Simulation summary

[DFT (r2SCAN)] ordered Hf0.0625Zr0.9375O2 (P1, #1): bulk elastic modulus = 190 GPa
[an optimally tuned hybrid with spin-orbit coupling] AgCdInS3 (C222_1, #20): calculated band gap = 1.97 eV
[r2SCAN+rVV10] La4YTe7 (Cm, #8): mean atomic volume = 35.4 A^3/atom
[DFT (r2SCAN)] BaGe2 (100) (Pnma, #62): E_surf = 0.51 J m-2
[the study of adsorption in HSE06 (starting from r2SCAN+rVV10's structures)] PtS (P42/m), (121) surface: HSE06 adsorption energy of O = 1.63 eV, CO adsorption energy (HSE06) = -1.81 eV, ΔE_ads(O) − ΔE_ads(CO) (HSE06) = 3.44 eV
[DFT (r2SCAN)] AlHf3N2 (P6_3/mmc, #194), neutral nitrogen monovacancy, N-rich conditions: defect formation enthalpy ΔHf = 4.01 eV
[hybrid DFT (HSE06)] Bi7RhBr8 (P2_1/c, #14): calculated smallest direct band-gap energy Eg,dir = 1.45 eV, bandgap calculated with spin–orbit coupling (SOC) = 1.09 eV
[hybrid DFT (HSE06)] AlAsTe (Pnma, #62): calculated smallest direct band-gap energy Eg,dir = 1.12 eV, bandgap calculated with spin–orbit coupling (SOC) = 1.08 eV
[r2SCAN+rVV10] Zr3O (11-23) (R-3c, #167): E_surf = 2.04 J m-2
[DFT (r2SCAN)] TbPt7Ge2 (I4/mmm, #139), carbon at an interstitial site (remark: 4f moments left out): binding energy of a single interstitial C atom = -3.18 eV, change in cell volume induced by one extra carbon atom = 13.1 Å³, Δμ_tot of the cell upon incorporation of a single C atom = 0.00 μ_B
[DFT (r2SCAN)] scheelite HfGeO4: mean atomic volume = 10.3 A^3/atom; vs measured: volume = 10.34 Å³/atom (diffraction)
[hybrid DFT (HSE06)] Cs6GaSb3 (P2_1/m, #11): calculated band gap = 1.05 eV